Simulation summary

SOGGA11 run on Nb5MoSn2 (#115) finished: cell volume per atom = 18.4 A^3/atom
hybrid DFT (HSE06) run on Tl2RhF6 (Fm-3m), -1% uniaxial strain along [110] finished: highest spin moment of any atom = 0.764 Bohr magnetons
HSE06+D3(BJ) run on Mo2ZrVSe8 (Pmm2) finished: ΔHf = -0.83 eV/atom
optB88-vdW run on Pb3BeS4 (P4/mmm) finished: reciprocal of the direction-averaged inverse hole effective mass = 0.253 m0
hybrid DFT (HSE06) run on MgPb3Sn2S6 (#156), ε_biax = -1.5% in the (0001) plane, all other strains zero (remark: doubtful: so small a gap may close between the k-points) finished: calculated bandgap = 0.07 eV
rev-vdW-DF2 run on Hf3TiSe8 (#166), P = 1.5 GPa finished: cell volume per atom = 23.7 A^3/atom
HISS run on MnFe3B4 (#8) finished: density of states within about 0.4 eV of the Fermi energy = 0.227 states/eV per atom, spin polarization ratio near the Fermi energy = -12.48 %, highest spin moment of any atom = 3.163 Bohr magnetons
rev-vdW-DF2 run on NbW3Se6Te2 (#187), +1.6% uniaxial deformation along [1-100] finished: cell volume per atom = 22.1 A^3/atom
HISS run on BaGd2S3 (#12), with the lattice vectors of BaGd2Se3 finished: magnetic moment = 0.00 Bohr magnetons per atom
DFT (PBEsol) run on Ti4O5 (#87), +3% axial strain along [001] at fixed cross-section finished: calculated bandgap = 0.00 eV
HISS run on Mo3Pd (#223) finished: cell volume per atom = 15.0 A^3/atom
PET-OMAD-S+D3(BJ) (machine-learned potential) run on Cd6S2SeTe3 (#8), (001) plane strained biaxially by -1% finished: E_strain = 0.922 meV per atom, average in-plane normal stress (+ tensile, − compressive) = -0.513 GPa
BEEF-vdW run on Au4B4TeSSe6 (#1) finished: electron band mass = 0.48 m0
DFT (PBEsol) run on La6IrO12 (#148) (remark: doubtful: two programs disagree under PBEsol) finished: median optical transition energy E_med = 6.052 eV
PET-OMAD-S (machine-learned potential) run on Sc2Au2Zn3 (#12), (100) plane strained biaxially by +1.2% finished: cell volume per atom = 17.3 A^3/atom
DFT (r2SCAN) run on CdTeO4 (#31) finished: calculated Eg (direct) = 1.760 eV
DFT (r2SCAN) run on WC-type VC finished: bulk modulus B = 289 GPa
DFT (PBEsol) run on V2CrTi (P4/mmm) finished: Debye temperature derived from elastic moduli = 344.5 K
DFT (PBEsol) run on RhNi4 (#139), (001) plane strained biaxially by -1% finished: strain perpendicular to the (001) plane = 1.249 %
DFT (r2SCAN) run on post-perovskite Mn2O3 (#63) finished: highest spin moment of any atom = 4.405 Bohr magnetons; vs expt.: Mn2O3 (Pbca): ordered moment = 4.2 μB (for Mn, 2 K, neutron powder diffraction)
DFT (r2SCAN) run on AgVF6 (R-3) finished: calculated bandgap = 1.12 eV
PBEsol+DMFT run on MnV4Co2Pd (#139), with the lattice vectors of MnFe4Co2Pd finished: largest paramagnetic-state d-shell local moment at long times = 0.737 Bohr magnetons, max. instantaneous d moment = 1.954 Bohr magnetons, quasiparticle mass enhancement = 1.864
DD-PBE0 run on chloranil (C6Cl4O2), P = 1.5 GPa finished: calculated bandgap = 3.21 eV
DFT (PBEsol) run on AuAgCl5 (C2/m) (remark: doubtful: the cells may differ in a second way, such as a distortion that only some of them made, so their differences needn't come from the stated change) finished: cell volume per atom = 27.8 A^3/atom